First-principles data

MACE-MPA-0 (machine-learned potential) run on T-La2CuO4 in I4/mmm finished: volume per atom = 14 Å3/atom [experiment: La2CuO4 (Cmce): volume 13.63 Å³/atom (diffraction)]
r²SCAN run on AlNbN2 in P-3m1, biaxial ε∥ = +2.4%, (0001) plane finished: volume per atom = 10 Å3/atom